DFT results

## Pd5Zn [C2/m, monoclinic]
HISS results
calculated band gap: 0.0 eV

## Cs2SCl4IBr [I4mm]
HSE06 results
lattice constant a: 7.811 Å
lattice constant c: 10.24 Å
density: 3.438 g/cm³
mean distance to the nearest neighbour: 2.704 Å

## K4HClBr2 [P2/m, monoclinic], biaxially strained by +2.25% in the (001) plane
r2SCAN results
longest distance from Cl to its first shell of neighbours: 3.155 Å
strain normal to the (001) plane: -2.174 %

## ordered Hf1.5Ti0.5CN [P4/mmm, tetragonal]
r2SCAN results
resistivity from phonons at 300 K (in the basal plane): 17.26 μΩ cm
resistivity from phonons at 300 K (along c): 30.20 μΩ cm
electron-phonon coupling constant λ: 0.517
electrons' mean free path at 300 K: 6.637 nm

## CoPdSn2 [P-3m1], on the lattice of CoCuSn2
r2SCAN results
density of states within about 0.2 eV of the Fermi level: 0.547 states/eV per atom
mean Fermi velocity: 6.287 10⁵ m/s
Drude plasma energy (mean over directions): 6.197 eV
Drude plasma energy (in the basal plane): 6.984 eV
Drude plasma energy (along c): 4.200 eV
resistivity times mean free path, ρλ (mean over directions): 9.118 10⁻¹⁶ Ω m²

## C2Si3 [Cm, monoclinic]
PBEsol results
density of states within about 0.4 eV of the Fermi level: 0.206 states/eV per atom
highest zone-centre vibration of the computed cell: 1002 cm⁻¹

## Mo [Im-3m]
vdW-DF-cx results
volume: 15 Å³ per atom
experimental value: volume = 15.59 Å³/atom (diffraction)

## VSn2Se4Te2 [C2/m, monoclinic]
rVV10 results
remark: not the ground state
formation energy: -0.3 eV per atom